At the DFT-PBEsol level, L21 ScPt₂Sn shows a density of states within about 0.2 eV of the Fermi level of 0.516 states/eV per atom, a mean Fermi velocity of 6.477 10⁵ m/s, an elastic constant C11 of 157.5 GPa, an elastic constant C12 of 165.1 GPa and an elastic constant C44 of 58.05 GPa.
At the DFT-r2SCAN level, B2 TiRu in Pm3̄m (pressure: 6 GPa) shows a density of states within about 0.2 eV of the Fermi level of 0.239 states/eV per atom and a mean Fermi velocity of 6.902 10⁵ m/s.
At the DFT-PBEsol level, Nb₂AlC MAX phase (pressure: 6 GPa) shows a density of states within about 0.2 eV of the Fermi level of 0.376 states/eV per atom.
According to DFT-PBEsol, potassium metal (K) in Im3̄m has a density of states within about 0.2 eV of the Fermi level of 0.751 states/eV per atom, a mean Fermi velocity of 8.127 10⁵ m/s, a Drude plasma energy (mean over directions) of 4.221 eV and a resistivity times mean free path, ρλ (mean over directions) of 21.86 10⁻¹⁶ Ω m². When it is measured, the plasma energy is 3.84 eV (300 K, extrapolated from infrared, Drude fit from infrared).
According to DFT (LDA), rock-salt NbC in Fm-3m (at 2 GPa) has a density of states within about 0.2 eV of the Fermi level of 0.359 states/eV per atom and a mean Fermi velocity of 8.204 10⁵ m/s.
According to DFT-r2SCAN, antiperovskite CdCNi₃ in Pm3̄m has a density of states within about 0.2 eV of the Fermi level of 0.782 states/eV per atom, a Drude plasma energy (mean over directions) of 3.569 eV and a resistivity times mean free path, ρλ (mean over directions) of 11.48 10⁻¹⁶ Ω m².
At the DFT-PBE level, molybdenum (Mo) in Im3̄m ([110], [001] shear strain component = +2.25%) shows a density of states within about 0.2 eV of the Fermi level of 0.633 states/eV per atom, a mean Fermi velocity of 7.816 10⁵ m/s, a Drude plasma energy (mean over directions) of 8.586 eV, a resistivity times mean free path, ρλ (mean over directions) of 6.019 10⁻¹⁶ Ω m², an energy relative to the unstrained cell of 2.695 meV/atom and a shear stress of 2.450 GPa. Experimentally, Mo (Im-3m) has a product of resistivity and mean free path of 6.2 10⁻¹⁶ Ω m² (film, 295 K, by Fuchs' model, Fuchs-Sondheimer fit of resistivity against thickness). Experimentally, unstrained Mo (Im-3m) has a plasma energy of 7.5 eV.
According to DFT-r2SCAN, AuCu3-type YIn₃ (pressure: 6 GPa) has a density of states within about 0.2 eV of the Fermi level of 0.424 states/eV per atom.